Simulation summary

DFT-r2SCAN run on InVO4 (Cmcm), +1.5% biaxial strain in the (100) plane, other dimensions held finished: calculated E_gap = 3.6 eV
TPSS run on Al2CO (R-3m), +2% biaxial strain in the (11-20) plane finished: calculated E_gap = 0.5 eV
HSEsol run on MgCdPt2In2 (P-4m2), +1% biaxial strain in the (001) plane finished: calculated E_gap = 0.0 eV
DFT-r2SCAN run on InGa5As3Sb3 (P3m1), +0.8% biaxial strain in the (0001) plane finished: calculated E_gap = 0.0 eV
HISS run on ordered Zr0.5Ti1.5N (Amm2) finished: calculated E_gap = 0.0 eV
DFT-HSE06 run on SrGaAlS4 (P4/nbm) finished: calculated E_gap = 3.7 eV
vdW-DF2 run on MgSi2 (R-3m) finished: calculated E_gap = 0.0 eV
Hartree-Fock run on CuGaSSe (I212121) finished: calculated E_gap = 8.8 eV; vs measured: CuGaSSe (I-42d): optical gap 1.92 eV (temperature not clearly stated, probably 77 K, absorption)
AM05 run on SnGeSi (P-3m1) finished: calculated E_gap = 0.0 eV
DFT-HSE06 run on MgPb3SnSe5 (R3m) finished: calculated E_gap = 0.5 eV
evGW@r2SCAN run on Te2Se (R3m), +2.4% biaxial strain in the (0001) plane finished: calculated E_gap = 0.5 eV
HSE12s run on Mg2Cd4ZnS7 (R3m), on the lattice of Mg2Cd4ZnSe7 finished: calculated E_gap = 2.2 eV
HSE06+D3(BJ) run on 1T-HfS2 (P-3m1), +1.5% biaxial strain in the (0001) plane, other dimensions held finished: calculated E_gap = 1.7 eV; vs measured: unstrained HfS2 (P-3m1): band gap 2.0 eV (indirect)
HSE06+D3(BJ) run on HfTiSe2Te2 (P2/m), +1% uniaxial strain along [010] finished: calculated E_gap = 0.0 eV
sX-LDA run on SnHgSe2 (P6_3mc) finished: calculated E_gap = 0.6 eV
rVV10 run on PoSe2 (C2/m) (remark: doubtful: it relaxed to a cell whose proportions differ from the given one's by over 8%) finished: calculated E_gap = 0.1 eV
HSE06+D3 run on gamma-GaSe (R3m), +2% uniaxial strain along [1-100], other dimensions held finished: calculated E_gap = 1.7 eV; vs measured: unstrained GaSe (R3m): band gap 2.0 eV
r2SCAN+rVV10 run on WSe2 (R3m), on the lattice of WS2 finished: calculated E_gap = 0.9 eV; vs measured: unstrained WSe2 (phase not stated): band gap 1.2 eV (layer-type structure)
DFT (LDA) run on Mg4Te3O (P-43m) (remark: doubtful: the gap is so narrow that the bands may be crossed or inverted) finished: calculated E_gap = 0.1 eV
WC run on NiRh2Zn3 (P4/mmm), on the lattice of NiAu2Zn3 finished: calculated E_gap = 0.0 eV
HSE12s run on BiSbSe2Te (P2_1/m), at 3 GPa finished: calculated E_gap = 0.6 eV; vs measured: BiSbSe2Te (phase not stated) at ambient pressure: band gap 0.3 eV (single crystal, approximate, bulk gap of topological insulator)
HISS run on CaHgAs (P-1) finished: calculated E_gap = 0.8 eV
DFT-HSE06 run on ZrPdGa (P-6m2) finished: calculated E_gap = 0.0 eV
DFT-PBEsol run on KYO2 (P6_3/mmc) finished: calculated E_gap = 4.1 eV